First-principles data

## Ga2AlPSe3 [Cm]
MACE-MPA-0 (machine-learned potential) results
heat of formation: -0.63 eV atom⁻¹

## FeV3Sc2 [No. 194]
r2SCAN results
DOS near EF (about ±0.4 eV): 1.471 states/eV per atom

## Zr3TaSe8 [P2/m]
r2SCAN results
remark: doubtful: it includes the strain energy of another functional's geometry
configurational energy (R-3m ordering taken as zero): 3.646 meV per atom

## GaIn4Au3Ba2 [No. 115]
PBEsol results
DOS near EF (about ±0.2 eV): 0.531 states/eV per atom

## GaInO3 II, +1.12% shear strain between [11-20] and [0001]
HLE17 results
calculated E_gap: 2.40 eV
experiment: unstrained GaInO3 (β-Ga2O3 type, C2/m): band gap 3.3 eV (approximate)

## bcc Cu
BEEF-vdW results
DOS near EF (about ±0.2 eV): 0.315 states/eV per atom
Fermi-surface average of vF: 10.97 10⁵ m/s
E − E_fcc: 27.94 meV per atom

## MnWP2 [P63/mmc]
PET-OMat-S (machine-learned potential) results
elastic tensor component C44: 176.6 GPa
Hill-averaged Poisson ratio: 0.224
vL (polycrystal): 5.867 km s⁻¹
polycrystalline transverse sound velocity: 3.500 km s⁻¹
θD^el: 482.8 K

## Al2Ga2S5Se [C2]
PBEsol results
heat of formation: -0.79 eV atom⁻¹

## stillwellite-type PbBPO5, at 3 GPa
MS-B86bl results
volume per atom: 11.9 Å³ per atom
experiment: PbBPO5 (P3121) at ambient pressure: volume 11.55 Å³/atom (diffraction)

## Ta4SnC2Te [P-6m2]
mBEEF results
DOS near EF (about ±0.2 eV): 0.454 states/eV per atom

## C18H16S2 [No. 14]
HSE06+D3(BJ) results
calculated E_gap: 3.50 eV

## ordered In0.8Ga0.2N [No. 82], +1.2% biaxial strain in the (001) plane
r2SCAN results
(001) out-of-plane strain: -1.571 %